| Crystal | Symmetry | System | measured | Functional | Remark | Result |
|---|---|---|---|---|---|---|
| NbI2 | F-43m | - | - | r²SCAN | - | calculated least direct gap 1.24 eV |
| CsSrCu8 | Cmcm | - | - | PBE | - | formation energy 0.07 eV/atom |
| SrHf(BO3)2 | R-3 | - | - | r2SCAN+rVV10 | - | volume 12.0 Å³/atom |
| GdFeBr | P-3m1 | - | - | r2SCAN+rVV10 | - | density 6.75 g/cm³; energy above competing phases 49 meV/atom; cohesive energy 4.50 eV/atom; states at Fermi level 0.23 per eV per atom |
| AcAuPb | F-43m | - | - | r²SCAN | - | formation energy -0.83 eV/atom |
| TbSc2Ni3Sb3 | I-4m2 | - | - | PBEsol | - | density 7.64 g/cm³ |
| Ga-doped Si (3×10¹³ cm⁻³) under +0.3% strain | - | - | - | effective-mass theory with HSE06 parameters and dopant level | - | binding energy 46.5 meV |
| Ru: the Ru(0001) surface with 2 O and 1 H added, structure bc2d7a | - | - | - | r²SCAN | - | energy from the start -0.38 eV |
| CaGeCl6 | P312 | - | - | vdW-DF-cx | - | barrier to sliding 0.60 meV/Å²; barrier to sliding, at the harder gap if there are two 0.60 meV/Å² |
| half-Heusler LuPtBi | - | (100) surface | - | r2SCAN+rVV10 | - | surface energy 1.40 J/m2 |
| Tl3SbTeS2 | P212121 | - | - | r2SCAN with spin-orbit coupling | - | overall share of the conduction edge's spins on one axis in r2SCAN 100 %; valley splitting of the valence edge in r2SCAN 0.000 meV |
| La5Si3N9 | Cmce | neutral N monovacancy (V_{N}), N-rich | - | r²SCAN | - | formation energy 3.83 eV |
| DyMgSi | Pnma | (210) surface | - | r²SCAN | - | surface energy 1.02 J/m2 |
| Tb3CuSnS7 | P63 | (10-10) surface | - | r²SCAN | 4f levels left out | ionization potential 5.80 eV |
| ullmannite-type NiSbSe | - | - | volume = 18.79 Å³/atom (diffraction) | r2SCAN+rVV10 | - | volume 18.7 Å³/atom |
| CsCl-type CaPd | - | - | - | PBE | - | magnetic moment 0.00 μB/atom |
| double perovskite Sr2AlNbO6 | - | - | - | r²SCAN | - | density 5.50 g/cm³; energy above competing phases -48 meV/atom; cohesive energy 6.36 eV/atom |
| ZrAsTe | Immm | (011) surface | - | r2SCAN+rVV10 | - | surface energy 0.51 J/m2 |
| F–Si(NH)–O–Si–CH3 dimer under +1% strain | - | - | - | VASP (PBE, half hole) | - | O 1s shift -0.91 eV; Si 2p shift of the left atom 2.05 eV; Si 2p shift of the right atom 1.17 eV |
| EuAlSiH | P3m1 | - | - | the free ion's multiplets | - | free f ion's effective moment at 300 K 7.9 μB |
| GdPdSb2 | P4/nmm | (110) surface | - | RPBE | - | adsorption energy of CH3 by RPBE 0.84 eV; adsorption energy of C by RPBE 3.68 eV; adsorption energy of C less that of CH3 by RPBE 2.84 eV |
| KH4F5 | I-42m | - | - | r2SCAN+rVV10 | - | calculated band gap 8.28 eV |
| Na4Sn2Si3O12 | R-3c | - | - | r²SCAN | - | electronic permittivity by r2SCAN 2.75 |
| AcBeGe | I41md | - | - | r²SCAN | - | magnetic moment 0.22 μB/atom |
| dimerized surface with H–Si–O–Si(NH)–H bonding | - | - | - | Quantum ESPRESSO (PBE, equivalent core) | - | O 1s shift -0.49 eV; Si 2p shift of the right atom 1.44 eV |
| silver deposited on the (100) surface of palladium at 250 K and 0.2 monolayers per second | - | - | - | PBE hop and exchange barriers with kinetic Monte Carlo | - | atoms swapped into the seed 0.0 % |
| SrLa3Ga6 | Amm2 | - | - | r²SCAN | - | volume 26.2 Å³/atom |
| Cu2SiTe3 | Cc | - | - | r²SCAN | - | calculated band gap 0.41 eV |
| MgZn7C4O16 | Pm | - | - | HSE06 | - | calculated band gap 5.15 eV |
| Ba2ZnPN | C2/m | (110) surface | - | r2SCAN+rVV10 | - | surface energy 0.50 J/m2 |
| ErNiBC | P4/nmm | (001) surface | - | RPBE | - | adsorption energy of C by RPBE 2.38 eV; adsorption energy of O by RPBE -0.35 eV; adsorption energy of C less that of O by RPBE 2.73 eV |
| NaPtAs | I41md | - | - | r²SCAN | - | magnetic moment 0.00 μB/atom |